{"compound": "LaAlBr₆", "space_group": "C2/c", "system": "(010)-oriented surface", "method": "DFT-r2SCAN", "specific surface energy [J m-2]": 0.0}
{"compound": "KLaO₂", "space_group": "R3̄m", "system": "(101̄4)-oriented surface", "method": "r²SCAN+rVV10", "semi-local DFT ionization potential (IP) [eV]": 4.06, "electron affinity (semilocal DFT) [eV]": -0.12}
{"compound": "BeWO₄", "space_group": "P6₄22", "system": "(112̄4)-oriented surface", "method": "DFT-r2SCAN", "remark": "perhaps lowered by a distortion", "specific surface energy [J m-2]": 0.5}
{"compound": "CaO₃", "space_group": "Aea2", "method": "r²SCAN+rVV10", "K0 [GPa]": 85}
{"compound": "Sn4SbTe2", "space_group": "R-3m", "method": "DFT-r2SCAN", "total magnetic moment per atom [μB/atom]": 0.0}
{"compound": "SbPS₃", "space_group": "P2₁/c", "method": "r²SCAN+rVV10", "E_form [eV/atom]": -0.2}
{"compound": "cubic antiperovskite Ca₃AuN", "method": "DFT-r2SCAN", "cell volume per atom [Å³ per atom]": 22, "measured": "volume = 22.42 Å³/atom (diffraction)"}
{"compound": "CrNb₂O₃", "space_group": "P4/mmm", "system": "(100)-oriented surface", "method": "RPBE", "adsorption energy of intact N₂ (RPBE) [eV]": -0.81}